DFT results

Q: What does r²SCAN give for an iron atom occupying a ruthenium lattice site (site 1 of 2) in Al4CoPtRu2 (P4/mmm) (1 of 8 replaced)?
A: The a is 4.213 angstrom, the length of lattice vector c is 5.887 angstrom, the mean dopant-site bond length (CN = 8) is 2.557 angstrom and the volume change per atom is 0.056 %.

Task: estimate the r²SCAN result for a sulfur atom occupying a boron lattice site in Ni2B (I4/mcm) (1 of 8 replaced).
Answer: a 4.968 angstrom, length of lattice vector c 4.306 angstrom, mean dopant-site bond length (CN = 10) 2.240 angstrom and volume change per atom 3.880 %

Q: What does r²SCAN give for Ga3Au4La2Sb (P-4m2)?
A: The a is 4.457 angstrom and the length of lattice vector c is 11.03 angstrom.

Task: estimate the r²SCAN result for MgNbZn2 (P4/mmm).
Answer: a 2.947 angstrom and length of lattice vector c 7.447 angstrom

Q: What does r2SCAN+D3(BJ) give for AgC4NH3I (P-1)?
A: The a is 4.591 angstrom, the b-axis lattice constant is 7.577 angstrom and the length of lattice vector c is 9.292 angstrom.
In experiments on it, a = 4.592, b = 7.819, c = 9.325 Å (single crystal, 110 K, single-crystal X-ray diffraction, on the paper's own axes).

Task: estimate the r²SCAN result for Pb3S2Se (P21/m).
Answer: a 6.058 angstrom, b-axis lattice constant 6.057 angstrom, length of lattice vector c 9.538 angstrom, density 7.653 g/cm3, average nearest-neighbor distance 2.973 angstrom and conventional unit-cell parameter β 108.5 degrees

Q: What does PBEsol give for a lead atom occupying a gallium lattice site in GaCo3Sc4 (P4/mmm) (1 of 4 replaced)?
A: The a is 3.108 angstrom, the length of lattice vector c is 13.11 angstrom, the mean dopant-site bond length (CN = 14) is 3.083 angstrom and the volume change per atom is 2.214 %.

Task: estimate the r²SCAN result for a chlorine atom occupying a tellurium lattice site (next to 3 Sc) in Sc2SrTe4 (P2_1/m) (1 of 16 replaced).
Answer: a 4.258 angstrom, b-axis lattice constant 14.60 angstrom, length of lattice vector c 7.243 angstrom, mean dopant-site bond length (CN = 3) 2.889 angstrom and volume change per atom -1.577 %

Task: estimate the r²SCAN result for Y8Sb3PTe4 (R-3m).
Answer: a 8.647 angstrom and length of lattice vector c 21.38 angstrom

Task: estimate the r²SCAN result for an aluminum atom occupying a zinc lattice site (site 2 of 2) in Zn2Be2MgS5 (R3m) (1 of 6 replaced).
Answer: a 3.689 angstrom, length of lattice vector c 46.04 angstrom, mean dopant-site bond length (CN = 4) 2.268 angstrom and volume change per atom -0.017 %

Task: estimate the r²SCAN result for Al10CuMo (P-1).
Answer: a 4.892 angstrom, b-axis lattice constant 4.892 angstrom and length of lattice vector c 9.267 angstrom

Task: estimate the r²SCAN result for Mg substituting for Sb in rhombohedral Sb (R-3m) (1 in 32).
Answer: a 4.311 angstrom, length of lattice vector c 11.73 angstrom, mean dopant-site bond length (CN = 6) 3.137 angstrom and volume change per atom -0.358 %

Task: estimate the r²SCAN result for a nitrogen atom occupying an oxygen lattice site (site 1 of 8) in Al10MgO16 (R3m) (1 of 16 replaced).
Answer: a 5.688 angstrom, length of lattice vector c 27.00 angstrom, mean dopant-site bond length (CN = 4) 1.983 angstrom and volume change per atom 0.908 %

Task: estimate the r²SCAN result for a bismuth atom occupying an antimony lattice site (site 3 of 3) in CuPd3Sr2Sb4 (P-4m2) (1 of 16 replaced).
Answer: a 4.644 angstrom, length of lattice vector c 10.86 angstrom, mean dopant-site bond length (CN = 5) 2.812 angstrom and volume change per atom 0.614 %

Q: What does r²SCAN give for a gallium atom occupying an aluminum lattice site (next to 9 Al and 3 Co) in Al2Cu2Co (R3m) (1 of 14 replaced)?
A: The a is 2.684 angstrom, the length of lattice vector c is 30.91 angstrom, the mean dopant-site bond length (CN = 12) is 2.676 angstrom and the volume change per atom is 0.063 %.

Task: estimate the r²SCAN result for a platinum atom occupying a nickel lattice site in Ni2ZrHfGe4 (P4mm) (1 of 8 replaced).
Answer: a 3.805 angstrom, length of lattice vector c 8.927 angstrom, mean dopant-site bond length (CN = 12) 2.718 angstrom and volume change per atom 1.114 %